| Formula | Space group | System | Theory | Remark | Result | measured |
|---|---|---|---|---|---|---|
| Mg5CdTe6 | P31m | - | r²SCAN | - | Γ-point frequency of the computational cell's topmost phonon branch 261.6 1/cm | - |
| K2AlTlTe4 | I-42m | - | GGA-PBEsol | - | formation enthalpy -0.62 eV/atom | - |
| In$_{3}$NSb$_{2}$ | P3m1, #156 | - | HSE | - | volume 27.9 Å³ per atom | - |
| MgYCuP$_{2}$ | Cm, #8 | - | GGA-PBEsol | - | calculated energy band gap 0.15 eV | - |
| Au$_{2}$CuAl | P4/mmm, #123 | - | GGA-PBEsol | without LO-TO splitting | highest Γ-point phonon frequency 224 1/cm | - |
| NbAgNi$_{4}$ | F$\bar{4}$3m, #216 | - | HSE | - | DOS near E$_{F}$ (about ±0.2 eV) 0.436 states/eV per atom; VRH shear modulus G 83.17 GPa; Young's modulus (Voigt–Reuss–Hill average) 220.3 GPa; elastic constant C$_{11}$ 306.0 GPa; elastic constant C$_{12}$ 161.0 GPa; elastic constant C$_{44}$ 91.14 GPa | - |
| Au2CuSbSe4 | I-42m | at 0.5 GPa | AM05 | - | calculated energy band gap 0.00 eV | - |
| MgMoN$_{2}$ | P6$_{3}$/mmc, #194 | +1.5% biaxial strain in the (10-10) plane | GGA-PBEsol | - | volume 9.8 Å³ per atom | unstrained MgMoN2 (P63/mmc): volume = 9.68 Å³/atom (298 K, diffraction) |
| Hf$_{2}$VAu | P4/mmm, #123 | - | TPSS | - | volume 18.2 Å³ per atom | - |
| Ba$_{4}$P$_{2}$O | Cmce, #64 | +1% biaxial strain in the (001) plane, other dimensions held | GGA-PBEsol | - | lowest optical-branch frequency at the BZ center (negative for an imaginary mode) -50.92 1/cm | - |
| Mn$_{2}$RhIn | F$\bar{4}$3m, #216 | - | GGA-PBEsol | not the ground state | net spin moment 1.87 μ_B/atom | - |
| ZrTiRu$_{2}$N$_{4}$ | Pmmm, #47 | - | r²SCAN | - | DOS near E$_{F}$ (about ±0.2 eV) 0.521 states/eV per atom; spin polarization near the Fermi level -46.74 %; max. atomic spin moment m$_{s}$ 0.398 Bohr magnetons | - |